{"formula": "cubic BeRh2Ti", "sg": "Fm-3m", "xc": "the RPA on formation and cohesion (on PBEsol's orbitals)", "remark": "from hcp Ti", "formation energy by the RPA [eV per atom]": -0.82}
{"formula": "cubic HfO6Rb2Te", "sg": "Fm-3m", "xc": "DFT-r2SCAN", "electronic permittivity by r2SCAN": 4.10}
{"formula": "monoclinic LiNpO6Sr2", "sg": "P21/c", "xc": "DFT-PBE", "theoretical band gap [eV]": 1.14}
{"formula": "monoclinic N6Sr", "sg": "C2/c", "xc": "r2SCAN+rVV10", "formation energy [eV per atom]": -0.24, "measured": "N6Sr (Fddd): formation enthalpy = 7.2 kJ/mol (298 K)"}
{"formula": "orthorhombic GeHg2O4", "sg": "Fddd", "xc": "r2SCAN+U", "volume [Å³ per atom]": 14.8, "measured": "volume = 14.35 Å³/atom (diffraction)"}
{"formula": "Li2CuMn3N3", "sg": "Pmmn", "xc": "DFT-r2SCAN", "largest atomic moment [μB]": 2.96, "magnetisation [T]": 0.00, "size of the spin polarisation at Fermi level [%]": 0.0, "lead of parallel spins over the best other order [meV per magnetic atom]": -298}
{"formula": "high-temperature O5V3", "xc": "r2SCAN+U", "volume [Å³ per atom]": 10.0, "measured": "volume = 10.17 Å³/atom (diffraction)"}
{"formula": "NaFe2F6", "sg": "P2", "xc": "r2SCAN+U", "volume [Å³ per atom]": 12.5}
{"formula": "orthorhombic O3Sb2", "sg": "Ama2", "xc": "DFT-PBE", "density [g/cm³]": 4.31, "energy above competing phases [meV/atom]": 6, "cohesive energy [eV/atom]": 4.23, "measured": "O3Sb2 (phase not stated): cohesive energy = 4.14 eV per atom (heats of formation); O3Sb2 (valentinite, Pccn): density = 5.67 g/cm³"}
{"formula": "tetragonal Mo2O7Pr2", "sg": "I41/a", "xc": "r2SCAN+U", "density [g/cm³]": 6.57, "energy above competing phases [meV/atom]": -13}
{"formula": "cubic K3S4Sb", "sg": "I-43m", "xc": "r2SCAN+rVV10", "density [g/cm³]": 2.72, "energy above competing phases [meV/atom]": 6, "cohesive energy [eV/atom]": 3.31}
{"formula": "EuB2O3F2", "sg": "P31m", "case": "gap: HSE06, wavelength: 589, thickness: 500", "xc": "r2SCAN with independent particles and HSE06's gap, at long wavelengths", "long-wave refractive index by independent particles": 1.66, "long-wave birefringence by independent particles": 0.008}
{"formula": "trigonal K2O8TiV2", "sg": "P-3m1", "xc": "r2SCAN+rVV10", "density [g/cm³]": 2.65, "energy above competing phases [meV/atom]": 61, "cohesive energy [eV/atom]": 5.73}
{"formula": "orthorhombic Li3S4Ta", "sg": "Pmn21", "xc": "G0W0 with the Bethe-Salpeter equation (from r2SCAN)", "theoretical optical gap by G0W0 and the Bethe-Salpeter equation [eV]": 3.50, "energy of the lowest direct exciton by G0W0 and the Bethe-Salpeter equation [eV]": 3.57, "theoretical binding energy of the exciton that the optical gap counts [eV]": 1.25}
{"formula": "monoclinic I3NbSe", "sg": "C2/c", "xc": "r2SCAN+D4", "net magnetic moment [μB per atom]": 0.00}
{"formula": "cubic Li4MgS3", "sg": "P-43m", "xc": "r2SCAN+rVV10, under hydrostatic pressure", "bulk modulus under hydrostatic pressure [GPa]": 36}